{"compound": "Ru4Pt", "space_group": "I4/mmm", "method": "DFT-PBE", "minimum optical phonon frequency ω_min at the Γ point (imaginary modes negative) [cm-1]": 96.09}
{"compound": "monoclinic GeSi3", "space_group": "P21/m, monoclinic", "method": "DFT-r2SCAN", "minimum optical phonon frequency ω_min at the Γ point (imaginary modes negative) [cm-1]": 78.66}
{"compound": "tetragonal germanium dioxide", "system": "at 15 GPa", "experiment": "GeO2 (P42/mnm) at ambient pressure: electronic permittivity = 4.1 (in the basal plane); GeO2 (hexagonal, P3121) at ambient pressure: size of the birefringence = 0.04; GeO2 (tetragonal, rutile, P42/mnm) at ambient pressure: refractive index = 2.05", "method": "DFT-PBE", "minimum optical phonon frequency ω_min at the Γ point (imaginary modes negative) [cm-1]": 119.9, "relative permittivity εr (electronic contribution, averaged over directions)": 4.281, "n_avg (long-wavelength limit, mean over directions)": 2.069, "refractive index difference ne − no": 0.079}
{"compound": "cubic ScAl3N4", "space_group": "Pm-3m, cubic", "system": "at 12 GPa", "method": "PW91", "minimum optical phonon frequency ω_min at the Γ point (imaginary modes negative) [cm-1]": 261.8, "relative permittivity εr (electronic contribution, averaged over directions)": 6.444, "n_avg (long-wavelength limit, mean over directions)": 2.538, "refractive index difference ne − no": 0.000}
{"compound": "TiSnS4", "space_group": "P-3m1", "method": "PBE+D3(BJ)", "minimum optical phonon frequency ω_min at the Γ point (imaginary modes negative) [cm-1]": 32.11}
{"compound": "tetragonal ScSr2NbO6", "space_group": "P4/mmm, tetragonal", "method": "MACE-MPA-0 (machine-learned potential)", "minimum optical phonon frequency ω_min at the Γ point (imaginary modes negative) [cm-1]": -168.4}
{"compound": "rhombohedral Ta2CS", "space_group": "R-3m, rhombohedral", "system": "-3.6% biaxial strain in the (10-10) plane", "method": "DFT-PBEsol", "minimum optical phonon frequency ω_min at the Γ point (imaginary modes negative) [cm-1]": 159.5}
{"compound": "hexagonal Co4GaBi", "space_group": "P-6m2, hexagonal", "method": "SevenNet-0 (machine-learned potential)", "minimum optical phonon frequency ω_min at the Γ point (imaginary modes negative) [cm-1]": -80.73}